Calculated properties

| Compound | Symmetry | System | Method | Remark | Result | lab value |
|---|---|---|---|---|---|---|
| monoclinic GaB5As6 | Cm | - | r²SCAN | - | average volume per atom 15.0 Å³ per atom | - |
| Zn2PI | R3m | sheet, 2 layers | HSE06@PBE | doubtful | ionization potential (IP) 5.04 eV | - |
| CoCu | P-3m1 | (10-10) surface, 4.4 Å film | PBE | - | mean nearest-neighbour distance 2.452 Å; vertical distance between the film's topmost and bottommost nuclei 2.707 Å; minimum atomic pair distance r_min 2.390 Å | - |
| rammelsbergite (nickel diarsenide) | - | (010)-oriented surface, film thickness 11.5 Å | r²SCAN | doubtful: it includes the strain energy of another functional's geometry | specific surface energy 1.08 J/m² | - |
| cubic mercury telluride (HgTe) | F-43m | - | PBEsol | doubtful | shear modulus (VRH average) 11.49 GPa; isotropic Young's modulus in the Voigt–Reuss–Hill (VRH) scheme 31.60 GPa; elastic stiffness c11 50.23 GPa; elastic stiffness c12 37.96 GPa; elastic stiffness c44 17.47 GPa; polycrystalline Poisson's ratio ν (Hill average) 0.375 | shear modulus = 14.7 GPa, Young's modulus = 39.4 GPa (290 K, Hill average from single-crystal stiffnesses), C11 = 53.61 GPa (sphalerite, 300 K), C12 = 38.1 GPa (zincblende, 290 K), C44 = 21.1 GPa (zinc blende, 300 K), Poisson's ratio = 0.344 (isotropic average of measured elastic constants) |
| LaMn2Si2 | I4/mmm | (101) surface, 11.1 Å film | PBE | - | net magnetization 0.88 Bohr magnetons per atom | - |
| rhombohedral SnSi4C5 | R3m | N substitutional on C (N_C) (site 3 of 5), with 20% nitrogen | PBEsol | - | lattice parameter a 3.187 Å; length of lattice vector c 38.52 Å; average distance from the dopant site to its 4 nearest neighbors 1.910 Å; ΔV_atom/V_atom -0.929 % | - |
| GaAlN2 | R3m | (11-20) surface, 7.8 Å film | PET-OMat-S (machine-learned potential) | - | specific surface energy 2.00 J/m² | - |
| trigonal ScGe2SbSe5 | P3m1 | sheet, 2 ML | LDA | doubtful | E_vac − EF 4.32 eV | - |
| cubic FeGa | Pm-3m | - | PBEsol | - | net magnetization 0.35 Bohr magnetons per atom | - |
| CuSbS2 | Pnma | (100) surface, 15.0 Å film | PBEsol | - | mean nearest-neighbour distance 2.329 Å; vertical distance between the film's topmost and bottommost nuclei 13.80 Å; minimum atomic pair distance r_min 2.175 Å | - |
| m-hafnium oxide(001) surface | - | film thickness 10.4 Å | PBEsol | doubtful: the cells may differ in a second way, such as a distortion that only some of them made, so their differences needn't come from the stated change | ionization potential (IP) 7.10 eV | - |
| trigonal FeCo2(0001) surface | P-3m1 | film thickness 6.2 Å | PBE | - | E_vac − EF 4.86 eV | - |
| ScZnAlO4 | R3m | - | rigid-ion Morse (force field) | without LO-TO splitting | highest Γ-point phonon frequency 795 1/cm | - |
| monoclinic TaSnS3Se | Pm | sheet, 2 ML | LDA | - | DOS within ~0.2 eV of EF 0.373 states/eV per atom | - |
| rhombohedral LaYAl2O6 | R32 | Zr substitutional on Y (Zr_Y), 1 out of 4 | PBE | - | lattice parameter a 5.351 Å; length of lattice vector c 13.03 Å; average distance from the dopant site to its 3 nearest neighbors 2.197 Å; ΔV_atom/V_atom -0.202 % | - |